Calculated properties

compound; space group; functional; remark; mean atomic volume [A^3/atom]; lab value
ThOS; P4/nmm; rVV10; -; 18.4; volume = 17.62 Å³/atom (100 K, diffraction)
LuRh2 Laves phase; -; DFT-PBEsol; -; 16.7; volume = 16.58 Å³/atom (diffraction)
Bi2Ga4O9; Pbam; DFT-PBE; -; 13.6; volume = 11.52 Å³/atom (293 K, diffraction)
β-GaS; P63/mmc; vdW-DF-cx; -; 21.6; volume = 21.57 Å³/atom (diffraction)
wurtzite BeO; -; HSE06+D3; -; 6.7; volume = 6.90 Å³/atom (diffraction)
Pb5S2I6; C2/m; BLYP; it relaxed far from the starting structure; 46.3; volume = 35.26 Å³/atom (diffraction)
Cs4Ge(P2Se6)2; Pca21; optB86b-vdW; -; 31.4; volume = 32.01 Å³/atom (293 K, diffraction)
InCl3; C2/m; DFT-PBE; -; 32.2; -
zinc-blende InSb; F-43m; optB88-vdW; -; 36.1; volume = 34.12 Å³/atom (diffraction)
CsOH; Cmc2_1; DFT-HSE06; -; 19.3; -
AlAs; -; r²SCAN-L; -; 22.9; volume = 22.67 Å³/atom (diffraction)
HgF2; Fm-3m; rev-vdW-DF2; -; 14.6; volume = 14.17 Å³/atom (diffraction)